DFT results

Within DFT (r2SCAN), Cd3Sn2Se2Te3 (#12) (-1.5% biaxial strain in the (001) plane) is found to have a computed band gap of 0.00 eV.
Within LAK, B2 RhAl (Pm-3m) (+0.75% biaxial strain in the (001) plane) is found to have a computed band gap of 0.00 eV.
Cs2LiAlH6 (#225) (on the lattice of Rb2LiAlH6) was studied in TASK, where its computed band gap equals 4.80 eV.
FeB (#187) (+0.75% uniaxial strain along [1-100]) was studied in DFT-LDA, where its computed band gap equals 0.00 eV. Experiment gives unstrained FeB (Pnma) a band gap of 0 eV (a metal, no gap).
Sr2Pt4AgP3 (#115) was studied in DFT (r2SCAN), where its computed band gap equals 0.00 eV.
Within rev-vdW-DF2, In2Se5 (Cc) (-3% uniaxial strain along [100]) is found to have a computed band gap of 0.91 eV.
Within hybrid DFT (HSE06), MgTiCl6 (#148) is found to have a computed band gap of 3.21 eV.
delafossite AgScO2 was studied in PBEsol+U, where its computed band gap equals 2.18 eV. Measurements on it find an optical gap of 3.8 eV (powder, diffuse reflectance).
Within HISS, SnGeSeTe (R3m) is found to have a computed band gap of 0.41 eV.
Within PBEsol+SOC, Ti2In3 (P4/m) is found to have a computed band gap of 0.00 eV.
PuB12 (#225) (+3% uniaxial strain along [001], other dimensions held) was studied in hybrid DFT (HSE06), where its computed band gap equals 0.00 eV.
SnGeSTe (#6) (+3% uniaxial strain along [010]) was studied in r2SCAN0, where its computed band gap equals 1.54 eV.